Simulation summary

crystal  space group  system  method  remark  result  observed
Co2InMg  Fm-3m, #225  -  r2SCAN+rVV10  -  density of states N(E) averaged over approximately E_F ± 0.2 eV 0.534 states/eV per atom; mean Fermi velocity ⟨v_F⟩ 4.371 10⁵ m/s  -
w-aluminum nitride  -  +0.5% uniaxial strain along [0001]  PET-OMat-S (machine-learned potential)  without LO-TO splitting  ω_max(Γ) 704 cm-1  AlN (F-43m): highest zone-centre phonon 646 cm⁻¹ (film, infrared spectroscopic ellipsometry)
CdI2-type silicon disulfide  -  +3.6% shear strain between [11-20] and [0001]  PBEsol on HSE06 bands + SOC  -  μ_n (directional avg., T = 300 K) 110.5 cm²/(V s); 300 K hole mobility μ_p, avg. over crystal directions 47.61 cm²/(V s)  -
Cd3Al3Bi3SeS2  Cm  -  r2SCAN  -  d_avg (Al site to first-shell neighbours) 2.519 Å  -
TaMoGe2Si2  Amm2  -  PBEsol  -  formation energy from the elements -0.37 eV per atom  -
Pb3HgSeTe3  Amm2  -  PBEsol  -  Hill shear modulus 17.11 GPa; Hill-averaged Young's modulus 43.28 GPa; VRH Poisson's ratio 0.265; longitudinal sound velocity v_l (polycrystalline) 2.526 km/s; shear sound speed (polycrystalline) 1.429 km/s; Debye temperature from elastic constants 149.3 K  -
AsCdInS  R3m, #160  on the lattice of CdInPS  HSE06  -  computed bandgap energy 0.83 eV  -
Si13Sn  R3m, #160  -  r2SCAN  without LO-TO splitting  ω_max(Γ) 508 cm-1  -
Na2HfSeO6  R-3  -  PBEsol  -  static dielectric constant ε_0 24.4  -
IrTa  I41/amd, #141  -  PBEsol  -  single-crystal elastic constant C13 221.3 GPa; single-crystal elastic constant C33 397.6 GPa; single-crystal elastic constant C44 112.8 GPa; isotropically averaged Drude plasma energy 5.309 eV; unscreened plasma energy in the basal plane 5.424 eV; ω_p ∥ c 5.072 eV  -
As2Mg2Sr  I4/mmm, #139  -  PBEsol+D3  -  computed minimum vertical band gap 1.088 eV  -
Au4CuSn3  Pmm2, #25  -  r2SCAN  -  density 11.73 g/cm3; average nearest-neighbor distance 2.753 Å; lattice parameter along the a axis 4.303 Å; lattice parameter c 6.947 Å; ⟨d_NN⟩ (Cu site, 6-fold coordination) 2.724 Å  -
C6Nb2Ta3V  P3m1, #156  on the lattice of HfTa3Nb2C6  PBEsol  -  density of states N(E) averaged over approximately E_F ± 0.4 eV 0.397 states/eV per atom  -
CdK2O4Ti  I-4, #82  -  MACE-MPA-0 (machine-learned potential)  doubtful: it relaxed to a cell whose proportions differ from the given one's by over 8%  lowest zone-center optical phonon frequency (negative if imaginary) 72.29 cm-1  -
tetragonal AgCl2Cs  -  -  PBEsol  -  static dielectric constant ε_0 8.7  -
Ni2Ta5  I4/mmm, #139  -  PBEsol  -  single-crystal elastic constant C33 293.7 GPa; single-crystal elastic constant C44 83.38 GPa; VRH Poisson's ratio 0.352; longitudinal sound velocity v_l (polycrystalline) 4.470 km/s; shear sound speed (polycrystalline) 2.136 km/s; Debye temperature from elastic constants 286.1 K  -
CaFr2H4  I4/mmm, #139  -  r2SCAN  without LO-TO splitting  ω_max(Γ) 995 cm-1  -
Al4As2BiN  I-4, #82  -  HSE06  -  lowest zone-center optical phonon frequency (negative if imaginary) 91.65 cm-1  -
Ta2RuAl  Immm  on the lattice of Mo2RuAl  MS2  -  density of states N(E) averaged over approximately E_F ± 0.2 eV 0.619 states/eV per atom; mean Fermi velocity ⟨v_F⟩ 4.231 10⁵ m/s  -
ordered Sc0.25In0.25Al0.5N  Cm, #8  -  LDA  doubtful  reciprocal of the direction-averaged inverse hole effective mass 0.692 m0  -
nitrogen oxychloride (NOCl)  P21/c, #14  at 2 GPa  rVV10  -  d_max from N to its first coordination shell 1.122 Å; volume change -12.35 %  -
NbPt2  Immm, #71  -  PBEsol+DMFT  -  largest local d moment surviving at long times in the paramagnet 0.062 μ_B; largest unscreened (instantaneous) d-shell local moment 1.721 μ_B; effective mass enhancement 1.059  -
orthorhombic cadmium orthostannate  -  -  vdW-DF3-opt2  -  atomic volume 12.8 Å^3/atom  volume 12.51 Å³/atom (diffraction)
yttrium niobate (YNbO4)  P2/c, #13  -  PBEsol  -  static dielectric constant ε_0 17.3  -
BrCl2CsSn  Cm, #8  -  PBEsol  -  lowest zone-center optical phonon frequency (negative if imaginary) 36.23 cm-1  -
Co2Mo  Fd-3m, #227  -  PBEsol  -  lowest zone-center optical phonon frequency (negative if imaginary) 38.67 cm-1  -
BiGeY  Cmcm, #63  -  PBEsol+SOC  -  density of states N(E) averaged over approximately E_F ± 0.2 eV 0.360 states/eV per atom  -
ordered Cd0.4Hg0.2Zn0.4S  R3m, #160  -  MACE-MPA-0 (machine-learned potential)  -  formation energy from the elements -0.58 eV per atom  -
CaMg2Se3  Immm, #71  -  r2SCAN  without LO-TO splitting  ω_max(Γ) 245 cm-1  -
Mo3S3Se2Te  Cm, #8  -  rVV10  -  formation energy from the elements -0.70 eV per atom  -
TaPt2  I4/mmm  -  r2SCAN  -  incompressibility 271 GPa  -
ruthenium(IV) oxide (RuO2)  P42/mnm, #136  +1% biaxial strain in the (110) plane  optB88-vdW  -  computed bandgap energy 0.00 eV  unstrained RuO2 (P42/mnm): band gap 0 eV (a metal, no gap)